DFT results

formula	space group	case	measured	theory	remark	result
GaAu3Ba2	Pmm2	-	-	PET-OMAD-S (machine-learned potential)	-	bulk modulus 47 GPa
zincblende ZnS	-	+1.6% (110) biaxial strain	unstrained ZnS (zincblende, F-43m): band gap = 3.66 eV (300 K)	PBEsol	-	computed band gap 1.89 eV
ScYN2	Pmmn	+1.5% (001) biaxial strain	-	HSE06	-	computed band gap 0.93 eV
Al3Co3VNb2Li3	Imm2	-	-	LDA	doubtful: the gap is so narrow that the bands may be inverted	hole mass (harmonic mean over directions) 0.339 m_e
ordered Mg0.5Zn0.5S0.625Se0.375	R3m	-	-	HSE06	-	computed band gap 2.92 eV
Al2ZnS4	P-42m	-	Al2ZnS4 (Fd-3m): volume = 17.88 Å³/atom (diffraction)	r2SCAN	-	volume 20.6 Å³/atom
CdHgBeTe3	Imm2	-	-	HSE06	-	lowest optical phonon at the zone centre (negative if imaginary) 28.06 cm⁻¹
Cs2H4AsP	Imm2	-	-	LDA	-	hole mass (harmonic mean over directions) 0.569 m_e; shear modulus (Hill average) 11.79 GPa; Young's modulus (Hill average) 29.16 GPa; highest zone-centre vibration of the computed cell 2263 cm⁻¹; energy of mixing from CsH2As and CsH2P in the Amm2 structure 1.136 meV/atom; Poisson's ratio (Hill average) 0.237
AlCdPt2	P4/mmm	same cell size and shape as Pt2CdZn	-	PBEsol+SOC	-	density of states within about 0.2 eV of the Fermi level 0.312 states/eV per atom; mean Fermi velocity 6.823 10⁵ m/s
AlCdCrF6	P312	-	-	SevenNet-l3i5 (machine-learned potential)	doubtful: it relaxed to a cell whose proportions differ from the given one's by over 8%	elastic constant C11 80.53 GPa; elastic constant C12 105.9 GPa; elastic constant C13 66.93 GPa; elastic constant C33 96.31 GPa; elastic constant C44 -305.7 GPa
In2O3	C2/m	-	In2O3 (bixbyite): band gap = 2.7 eV (approximate, at zone centre, ARPES)	HSE06	-	computed band gap 2.05 eV
In3Zn2	P-3m1	-	-	r2SCAN+SOC	-	computed band gap 0.00 eV
Cu2ZnCl4	P-42m	-	-	PBEsol	-	volume 20.8 Å³/atom
AlTaNb6	Cmmm	-	-	r2SCAN	-	volume 17.7 Å³/atom
Hf3SiC	Pm-3m	-	-	r2SCAN	-	density of states within about 0.2 eV of the Fermi level 0.723 states/eV per atom
arsenopyrite-type FeAsTe	-	uniaxial strain ∥ [010]: -1%	-	PET-OMat-S (machine-learned potential)	without LO-TO splitting	top optical phonon 318 cm-1
Y2Ba2O5	C2/m	uniaxial strain ∥ [100]: -4.5%	-	PBEsol	-	static permittivity 17.0
CuNa2RbS2	I4/mmm	-	-	HSE06	-	computed smallest direct gap 3.496 eV
BeSiB	F-43m	-	-	SevenNet-l3i5 (machine-learned potential)	-	volume 9.2 Å³/atom
CoSrO6Br	P312	-	-	DD-RSH-CAM	-	computed smallest direct gap 5.782 eV
TiZr3SSe7	P3m1	+1% biaxial strain in the (0001) plane	-	LDA	doubtful: the gap is so narrow that the bands may be crossed or inverted	computed band gap 0.09 eV
ordered Ba0.5Ca1.5BeN2	Amm2	-	-	HSE06	-	volume 16.1 Å³/atom
Lu4N3	I4/mmm	-	-	PBEsol	without LO-TO splitting	top optical phonon 522 cm-1
Be2TeO	Cmmm	-	-	GW (G₀W₀@r2SCAN)	-	median energy of the optical transitions 7.276 eV
BiInCu	P63mc	-	-	MS-B86bl	-	energy of formation 0.10 eV/atom
Sc2SbAsO6	R3m	-	-	PBEsol	-	elastic constant C13 49.46 GPa; elastic constant C33 98.09 GPa; elastic constant C44 22.58 GPa; Poisson's ratio (Hill average) 0.338; longitudinal speed of sound in a polycrystal 5.459 km/s; transverse speed of sound in a polycrystal 2.701 km/s
In2Cu2Co	P3m1	-	-	optPBE-vdW	-	volume 17.0 Å³/atom
MnCo2Ge	Fm-3m	at 10 GPa	MnCo2Ge (L21, Fm-3m) at ambient pressure: ordered moment = 3.6 μB (for Mn)	PBEsol	-	density of states within about 0.2 eV of the Fermi level 0.303 states/eV per atom; mean Fermi velocity 5.246 10⁵ m/s; spin polarisation near the Fermi level 96.51 %; largest spin moment on one atom 2.937 μB
MoSi2-type Ti2Pd	I4/mmm	+1.5% biaxial strain in the (110) plane	-	HSE06	-	lowest optical phonon at the zone centre (negative if imaginary) 137.6 cm⁻¹
ordered Sr3Si0.5Ge0.5O	Imm2	under 2 GPa	-	PBEsol	without LO-TO splitting	top optical phonon 367 cm-1
CoSi	Pnma	uniaxial strain ∥ [010]: -0.5%	unstrained CoSi (B20 cubic, P213): highest zone-centre phonon = 423.4 cm⁻¹ (single crystal, 40 K, inelastic neutron scattering)	HSE06	without LO-TO splitting	top optical phonon 470 cm-1
CdZr2Al	P4/mmm	-	-	PBEsol	-	density of states within about 0.2 eV of the Fermi level 0.702 states/eV per atom; mean Fermi velocity 3.626 10⁵ m/s; shear modulus (Hill average) 48.44 GPa; Young's modulus (Hill average) 125.5 GPa; elastic constant C11 147.4 GPa; elastic constant C12 86.90 GPa